First-principles data

crystal  symmetry  system  method  result  measured
trigonal Zn2SSe  P3m1, trigonal  -1.5% biaxial strain parallel to (0001)  GGA-PBEsol  lattice parameter along the a axis 3.817 angstrom; lattice constant c 6.431 angstrom; crystal density 4.949 g/cc; nearest-neighbor distance averaged over all atoms 2.335 angstrom; minimum distance from Se to its nearest neighbors 2.393 angstrom; maximum distance from Se to its first-shell neighbors 2.436 angstrom  -
alpha-cristobalite SiO2  P41212  at 6 GPa  GGA-PBEsol  lattice parameter along the a axis 4.681 angstrom; lattice constant c 6.301 angstrom; crystal density 2.890 g/cc; nearest-neighbor distance averaged over all atoms 1.618 angstrom; minimum distance from O to its nearest neighbors 1.618 angstrom; maximum distance from O to its first-shell neighbors 1.623 angstrom  SiO2 (cristobalite, tetragonal, P41212) at ambient pressure: density 2.3 g/cm³; SiO2 (α-cristobalite, P41212) at ambient pressure: a = 4.97, c = 6.93 Å (298 K)
tetragonal YC2  I4/mmm  at 6 GPa  r2SCAN meta-GGA  lattice parameter along the a axis 3.607 angstrom; lattice constant c 6.125 angstrom; crystal density 4.706 g/cc; nearest-neighbor distance averaged over all atoms 1.666 angstrom; minimum distance from Y to its nearest neighbors 2.417 angstrom; maximum distance from Y to its first-shell neighbors 2.631 angstrom  YC2 (CaC2 type, I4/mmm) at ambient pressure: a = 3.661, c = 6.173 Å, density 4.528 g/cm³
nickeline (nickel arsenide)  -  at 15 GPa  GGA-PBEsol  lattice parameter along the a axis 3.502 angstrom; lattice constant c 4.814 angstrom; crystal density 8.677 g/cc; nearest-neighbor distance averaged over all atoms 2.353 angstrom; minimum distance from As to its nearest neighbors 2.353 angstrom; maximum distance from As to its first-shell neighbors 2.353 angstrom  NiAs (niccolite, P63/mmc) at ambient pressure: a = 3.618, c = 5.034 Å (298 K, X-ray diffraction), density 7.8 g/cm³
breithauptite (nickel antimonide)  P63/mmc, hexagonal  -  GGA-PBEsol  lattice parameter along the a axis 3.914 angstrom; lattice constant c 5.075 angstrom; crystal density 8.900 g/cc; nearest-neighbor distance averaged over all atoms 2.565 angstrom  a = 3.942, c = 5.155 Å (breithauptite, niccolite type, 298 K, X-ray diffraction), density 8.74 g/cm³ (hexagonal, 298 K)
rocksalt lanthanum phosphide  Fm-3m, cubic  at 8 GPa  GGA-PBEsol  lattice parameter along the a axis 5.808 angstrom; crystal density 5.760 g/cc; nearest-neighbor distance averaged over all atoms 2.904 angstrom; minimum distance from La to its nearest neighbors 2.904 angstrom; maximum distance from La to its first-shell neighbors 2.904 angstrom; change in cell volume -8.312 %  LaP (Fm-3m) at ambient pressure: a = 6.025 Å (X-ray diffraction); LaP (cubic, Fm-3m) at ambient pressure: density 5.18 g/cm³ (theoretical density)
GaAlN2  P4/mmm  -2.4% biaxial strain in the (001) plane  GGA-PBEsol  lattice parameter along the a axis 2.856 angstrom; lattice constant c 4.233 angstrom; crystal density 5.998 g/cc; nearest-neighbor distance averaged over all atoms 2.019 angstrom; minimum distance from Ga to its nearest neighbors 2.019 angstrom; maximum distance from Ga to its first-shell neighbors 2.117 angstrom  -
rock-salt SrSe  Fm-3m  at 6 GPa  GGA-PBEsol  lattice parameter along the a axis 5.990 angstrom; crystal density 5.148 g/cc; nearest-neighbor distance averaged over all atoms 2.995 angstrom; minimum distance from Se to its nearest neighbors 2.995 angstrom; maximum distance from Se to its first-shell neighbors 2.995 angstrom; change in cell volume -9.989 %  SrSe (Fm-3m) at ambient pressure: a = 6.23 Å (diffraction), density 4.54 g/cm³
trigonal Al2SrSi2  P-3m1, trigonal  -  GGA-PBEsol  lattice parameter along the a axis 4.173 angstrom; lattice constant c 7.321 angstrom; crystal density 2.974 g/cc; nearest-neighbor distance averaged over all atoms 2.641 angstrom  a = 4.19, c = 7.429 Å (trigonal CaAl2Si2-type, powder XRD)
B2 AlNi  Pm-3m  -  GGA-PBEsol  lattice parameter along the a axis 2.862 angstrom; crystal density 6.066 g/cc; nearest-neighbor distance averaged over all atoms 2.479 angstrom; average distance d_avg from Al to the 8 nearest atoms 2.479 angstrom  a = 2.881 Å (B2), density 5.86 g/cm³
hcp magnesium metal  -  at 0.5 GPa  GGA-PBEsol  lattice parameter along the a axis 3.156 angstrom; lattice constant c 5.147 angstrom; crystal density 1.818 g/cc; nearest-neighbor distance averaged over all atoms 3.153 angstrom; minimum distance from Mg to its nearest neighbors 3.153 angstrom; maximum distance from Mg to its first-shell neighbors 3.156 angstrom  Mg (hex, P63/mmc) at ambient pressure: density 1.74 g/cm³; Mg (hexagonal, P63/mmc) at ambient pressure: a = 3.2, c = 5.2 Å (293 K)
tetragonal La2O2Te (lanthanum oxytelluride)  I4/mmm, tetragonal  -  GGA-PBEsol  lattice parameter along the a axis 4.082 angstrom; lattice constant c 12.95 angstrom; crystal density 6.731 g/cc; nearest-neighbor distance averaged over all atoms 2.598 angstrom; minimum distance from La to its nearest neighbors 2.363 angstrom; maximum distance from La to its first-shell neighbors 2.363 angstrom  a = 4.119, c = 13.085 Å (powder X-ray diffraction)
pyrite FeS2  Pa-3  -  GGA-PBEsol  lattice parameter along the a axis 5.328 angstrom; crystal density 5.268 g/cc; nearest-neighbor distance averaged over all atoms 2.191 angstrom; minimum distance from Fe to its nearest neighbors 2.221 angstrom; maximum distance from Fe to its first-shell neighbors 2.221 angstrom  a = 5.42 Å (C2 (pyrite type), diffraction), density 5 g/cm³ (pyrite, specific gravity)
D022 vanadium trialuminide  -  -  r2SCAN meta-GGA  lattice parameter along the a axis 3.744 angstrom; lattice constant c 8.240 angstrom; crystal density 3.792 g/cc; nearest-neighbor distance averaged over all atoms 2.647 angstrom; minimum distance from Al to its nearest neighbors 2.647 angstrom; maximum distance from Al to its first-shell neighbors 2.784 angstrom  a = 3.78, c = 8.321 Å (diffraction)
rhombohedral C (carbon)  R-3m, rhombohedral  +2.4% biaxial strain parallel to (0001)  rev-vdW-DF2  lattice parameter along the a axis 2.524 angstrom; lattice constant c 20.38 angstrom; crystal density 2.129 g/cc; nearest-neighbor distance averaged over all atoms 1.457 angstrom; minimum distance from C to its nearest neighbors 1.457 angstrom; maximum distance from C to its first-shell neighbors 1.457 angstrom  unstrained C (hexagonal diamond (lonsdaleite, 2H), P63/mmc): density 3.52 g/cm³ (theoretical density from lattice constants)
delta′-NbN  P63/mmc  -  GGA-PBEsol  lattice parameter along the a axis 2.958 angstrom; lattice constant c 5.509 angstrom; crystal density 8.505 g/cc; nearest-neighbor distance averaged over all atoms 2.194 angstrom  a = 2.967, c = 5.538 Å (diffraction); NbN (hexagonal): density 8.4 g/cm³
trigonal AlInScN3  P3m1, trigonal  -  GGA-PBEsol  lattice parameter along the a axis 3.119 angstrom; lattice constant c 7.601 angstrom; crystal density 5.932 g/cc; nearest-neighbor distance averaged over all atoms 2.169 angstrom; minimum distance from In to its nearest neighbors 2.269 angstrom; maximum distance from In to its first-shell neighbors 2.303 angstrom  -
trigonal Zn2STe  P3m1, trigonal  at 0.5 GPa  GGA-PBEsol  lattice parameter along the a axis 4.026 angstrom; lattice constant c 6.630 angstrom; crystal density 5.181 g/cc; nearest-neighbor distance averaged over all atoms 2.396 angstrom; minimum distance from S to its nearest neighbors 2.308 angstrom; maximum distance from S to its first-shell neighbors 2.412 angstrom  -
nitratine (sodium nitrate)  -  -  GGA-PBEsol  lattice parameter along the a axis 5.113 angstrom; lattice constant c 16.44 angstrom; crystal density 2.275 g/cc; nearest-neighbor distance averaged over all atoms 1.488 angstrom  a = 5.07, c = 16.82 Å (calcite type, 298 K), density 2.29 g/cm³ (nitratite)
cubic boron phosphide  -  at 5 GPa  GGA-PBEsol  lattice parameter along the a axis 4.479 angstrom; crystal density 3.089 g/cc; nearest-neighbor distance averaged over all atoms 1.939 angstrom; minimum distance from B to its nearest neighbors 1.939 angstrom; maximum distance from B to its first-shell neighbors 1.939 angstrom; change in cell volume -2.765 %  BP (cubic, F-43m) at ambient pressure: density 2.9 g/cm³ (298 K); BP (zinc blende, F-43m) at ambient pressure: a = 4.537 Å
tetragonal TlNi2S2  I4/mmm, tetragonal  -  GGA-PBEsol  lattice parameter along the a axis 3.718 angstrom; lattice constant c 12.54 angstrom; crystal density 7.392 g/cc; nearest-neighbor distance averaged over all atoms 2.426 angstrom  a = 3.79, c = 12.77 Å (ThCr2Si2-type tetragonal, 300 K, powder XRD)
trigonal GaB2P3  P3m1, trigonal  -  GGA-PBEsol  lattice parameter along the a axis 3.392 angstrom; lattice constant c 8.513 angstrom; crystal density 3.607 g/cc; nearest-neighbor distance averaged over all atoms 2.018 angstrom  -
tetragonal HgNa2O2  I4/mmm, tetragonal  -1.5% biaxial strain parallel to (001)  GGA-PBEsol  lattice parameter along the a axis 3.357 angstrom; lattice constant c 13.36 angstrom; crystal density 6.143 g/cc; nearest-neighbor distance averaged over all atoms 2.126 angstrom; out-of-plane strain ε_⊥ for the (001) orientation 0.416 %  unstrained HgNa2O2 (I4/mmm): a = 3.413, c = 13.3 Å (diffraction)
Mg3Sb2  P-3m1  at 3 GPa  GGA-PBEsol  lattice parameter along the a axis 4.472 angstrom; lattice constant c 7.028 angstrom; crystal density 4.316 g/cc; nearest-neighbor distance averaged over all atoms 2.828 angstrom; minimum distance from Mg to its nearest neighbors 2.782 angstrom; maximum distance from Mg to its first-shell neighbors 3.178 angstrom  Mg3Sb2 (D5_2, P-3m1) at ambient pressure: a = 4.573, c = 7.229 Å; Mg3Sb2 (P-3m1) at ambient pressure: density 4.088 g/cm³ (298 K)
L11 CuPt  -  at 6 GPa  r2SCAN meta-GGA  lattice parameter along the a axis 2.694 angstrom; lattice constant c 12.70 angstrom; crystal density 16.15 g/cc; nearest-neighbor distance averaged over all atoms 2.626 angstrom; minimum distance from Cu to its nearest neighbors 2.626 angstrom; maximum distance from Cu to its first-shell neighbors 2.694 angstrom  CuPt (L1_1 (rhombohedral, ordered), R-3m) at ambient pressure: a = 2.7, c = 12.9 Å; CuPt (hongshiite, R-3m) at ambient pressure: density 15.75 g/cm³
A15 GaNb3  Pm-3n, cubic  -  GGA-PBEsol  lattice parameter along the a axis 5.122 angstrom; crystal density 8.614 g/cc; nearest-neighbor distance averaged over all atoms 2.636 angstrom  a = 5.171 Å (A15)
cubic Zn3MgO4  P-43m, cubic  -  GGA-PBEsol  lattice parameter along the a axis 4.553 angstrom; crystal density 5.003 g/cc; nearest-neighbor distance averaged over all atoms 1.968 angstrom  -
rhombohedral ZnMgO2  R-3m, rhombohedral  +4.5% biaxial strain parallel to (0001)  GGA-PBEsol  lattice parameter along the a axis 3.141 angstrom; lattice constant c 14.21 angstrom; crystal density 4.990 g/cc; nearest-neighbor distance averaged over all atoms 2.160 angstrom; minimum distance from O to its nearest neighbors 2.154 angstrom; maximum distance from O to its first-shell neighbors 2.178 angstrom  -
rhombohedral Y2C (diyttrium carbide)  R-3m, rhombohedral  +3% biaxial strain parallel to (0001)  GGA-PBEsol  lattice parameter along the a axis 3.669 angstrom; lattice constant c 18.04 angstrom; crystal density 4.497 g/cc; nearest-neighbor distance averaged over all atoms 2.494 angstrom; minimum distance from Y to its nearest neighbors 2.494 angstrom; maximum distance from Y to its first-shell neighbors 2.494 angstrom  unstrained Y2C (anti-CdCl2 type, R-3m): a = 3.617, c = 17.96 Å
trigonal CaMg2N2 (calcium magnesium nitride)  P-3m1, trigonal  -1.6% biaxial strain parallel to (0001)  GGA-PBEsol  lattice parameter along the a axis 3.470 angstrom; lattice constant c 6.104 angstrom; crystal density 3.045 g/cc; nearest-neighbor distance averaged over all atoms 2.181 angstrom; minimum distance from Ca to its nearest neighbors 2.568 angstrom; maximum distance from Ca to its first-shell neighbors 2.568 angstrom  unstrained CaMg2N2 (P-3m1): a = 3.54, c = 6.091 Å
body-centered cubic sodium  -  -  GGA-PBEsol  lattice parameter along the a axis 4.172 angstrom; crystal density 1.051 g/cc; nearest-neighbor distance averaged over all atoms 3.613 angstrom; average distance d_avg from Na to the 8 nearest atoms 3.613 angstrom  a = 4.291 Å (bcc), density 0.97 g/cm³ (β, bcc, 293 K)
trigonal ZnMgSSe  P3m1, trigonal  at 6 GPa  GGA-PBEsol  lattice parameter along the a axis 3.852 angstrom; lattice constant c 6.428 angstrom; crystal density 4.034 g/cc; nearest-neighbor distance averaged over all atoms 2.350 angstrom; minimum distance from Se to its nearest neighbors 2.380 angstrom; maximum distance from Se to its first-shell neighbors 2.441 angstrom  -